{"formula": "MoK₃S₄", "sg": "I4̄3m, No. 217", "xc": "DFT-PBEsol", "energy of formation [eV/atom]": -1.0}
{"formula": "Li₂MoO₄ (lithium molybdate)", "sg": "Fd3̄m, No. 227", "xc": "SevenNet-l3i5 (machine-learned potential)", "volume [Å³/atom]": 11, "measured": "Li2MoO4 (R-3): volume 13.49 Å³/atom (150 K, diffraction)"}
{"formula": "ordered Mg₀.₈Zn₀.₂Te", "sg": "R3m, No. 160", "xc": "vdW-DF2", "energy of formation [eV/atom]": -0.9}
{"formula": "Fe₁₂La", "sg": "I4/mmm, No. 139", "xc": "DFT-PBEsol", "net moment [μB/atom]": 1.8}
{"formula": "Fr₂AsOF₅", "sg": "I4mm, No. 107", "case": "-2.4% axial strain in the [110] direction", "xc": "DFT (r2SCAN)", "volume [Å³/atom]": 22}
{"formula": "CsCl-type InPd", "case": "+1.2% (110) biaxial strain", "xc": "DFT-PBEsol", "volume [Å³/atom]": 17}
{"formula": "TiHfSi", "sg": "P4/nmm, No. 129", "xc": "PET-MAD-S 1.6 (machine-learned potential)", "shear modulus (Hill average) [GPa]": 57.05, "Young's modulus (Hill average) [GPa]": 147.8, "elastic constant C11 [GPa]": 154.8, "elastic constant C12 [GPa]": 116.1, "elastic constant C13 [GPa]": 76.63, "elastic constant C33 [GPa]": 239.2}
{"formula": "Mg4ZnSSe4", "sg": "P1", "case": "-3% uniaxial strain along [001]", "xc": "DFT-PBEsol", "volume [Å³/atom]": 24}
{"formula": "Al₂Hf₆O", "sg": "P3̄m1, No. 164", "xc": "LAK", "calculated band gap [eV]": 0.0}
{"formula": "ordered Hf₀.₇₅Zr₀.₂₅Se₂", "sg": "R3̄m, No. 166", "xc": "DFT (r2SCAN)", "remark": "doubtful: it includes the strain energy of another functional's geometry", "energy of formation [eV/atom]": -1.6}
{"formula": "Y₂LaCaTe₄", "sg": "P2/m, No. 10", "xc": "DFT-PBEsol", "volume [Å³/atom]": 30}
{"formula": "Bi₂Zr₃P", "sg": "Cmcm, No. 63", "xc": "DFT (r2SCAN)", "energy of formation [eV/atom]": -0.8}
{"formula": "GaFe₇", "sg": "I4/mmm, No. 139", "xc": "PBEsol+DMFT", "largest lasting moment of a d shell in the paramagnet [μB]": 2.328, "largest instantaneous moment of a d shell [μB]": 2.618}
{"formula": "NiZrSi₃", "sg": "P2/m, No. 10", "xc": "DFT-PBEsol", "density [g/cm³]": 5.270, "mean distance to the nearest neighbour [Å]": 2.321, "lattice constant a [Å]": 3.872, "lattice constant b [Å]": 3.774, "lattice constant c [Å]": 10.29, "β of the conventional cell [°]": 100.8}
{"formula": "AlRh₃Pt", "sg": "Imm2, No. 44", "xc": "vdW-DF-cx", "energy of formation [eV/atom]": -0.4}
{"formula": "Ge3Bi6SbAs2", "sg": "C2/m", "case": "on the lattice of Sn3Bi6SbAs2", "xc": "WC", "density of states within about 0.4 eV of the Fermi level [states/eV per atom]": 0.583}
{"formula": "PbPd₂", "sg": "P6₃/mmc, No. 194", "xc": "r2SCAN-L", "volume [Å³/atom]": 18}
{"formula": "VHf2Pt2S10", "sg": "P-3m1", "xc": "DFT (LDA)", "net moment [μB/atom]": 0.1}
{"formula": "GaCuMgTe₃", "sg": "Cm, No. 8", "xc": "B1WC", "calculated band gap [eV]": 1.3}
{"formula": "FeSc₃O₆", "sg": "R3̄, No. 148", "xc": "DFT (LDA)", "remark": "not the ground state", "largest spin moment on one atom [μB]": 4.124}
{"formula": "Ir₆Ti₂B", "sg": "Fm3̄m, No. 225", "xc": "PET-OMat-S (machine-learned potential)", "volume [Å³/atom]": 14}
{"formula": "Sc4PAsBi2", "sg": "P2/m", "case": "-2% biaxial strain in the (010) plane", "xc": "DFT-PBEsol", "volume [Å³/atom]": 22}
{"formula": "Ge3Si3C2", "sg": "Pm", "case": "+0.5% biaxial strain in the (001) plane", "xc": "GFN1-xTB (tight binding)", "density of states within about 0.2 eV of the Fermi level [states/eV per atom]": 0.148, "energy relative to the unstrained cell [meV/atom]": 0.345, "mean in-plane stress, positive in tension [GPa]": 0.680}
{"formula": "Mg4SSe2Te", "sg": "C222", "xc": "DFT (r2SCAN)", "lattice constant a [Å]": 5.980, "lattice constant b [Å]": 18.05, "lattice constant c [Å]": 11.96, "density [g/cm³]": 3.203, "mean distance to the nearest neighbour [Å]": 2.539, "shortest distance from S to its first shell of neighbours [Å]": 2.470}
{"formula": "PoSe₃", "sg": "Im3̄m, No. 229", "case": "+1.5% (001) biaxial strain", "xc": "DFT (r2SCAN)", "density [g/cm³]": 6.995, "mean distance to the nearest neighbour [Å]": 2.932, "shortest distance from Se to its first shell of neighbours [Å]": 2.932, "longest distance from Se to its first shell of neighbours [Å]": 3.004, "strain normal to the (001) plane [%]": -0.957}
{"formula": "elpasolite TbNaCs₂Cl₆", "xc": "hybrid DFT (HSE06)", "largest spin moment on one atom [μB]": 5.968}
{"formula": "Cd₃MgSeTe₃", "sg": "P3m1, No. 156", "xc": "hybrid DFT (HSE06)", "calculated band gap [eV]": 1.4}
{"formula": "C10H7Sb3", "sg": "P-1", "xc": "r2SCAN+D3(BJ)", "volume [Å³/atom]": 15}
{"formula": "Sn₅SSe₃Te", "sg": "I4mm, No. 107", "case": "under 1.5 GPa", "xc": "PET-OMAD-S (machine-learned potential)", "volume [Å³/atom]": 26}
{"formula": "V₃B₂", "sg": "P4/mbm, No. 127", "case": "+0.8% (001) biaxial strain", "xc": "DFT (LDA)", "density of states within about 0.2 eV of the Fermi level [states/eV per atom]": 0.390}
{"formula": "MgCdZn4Se6", "sg": "Cm", "xc": "hybrid DFT (HSE06)", "density [g/cm³]": 4.904, "mean distance to the nearest neighbour [Å]": 2.495, "lattice constant a [Å]": 7.125, "lattice constant b [Å]": 12.35, "lattice constant c [Å]": 6.713, "β of the conventional cell [°]": 90.03}
{"formula": "V₃ZrS₅Te₃", "sg": "P3m1, No. 156", "xc": "rev-vdW-DF2", "net moment [μB/atom]": 0.2}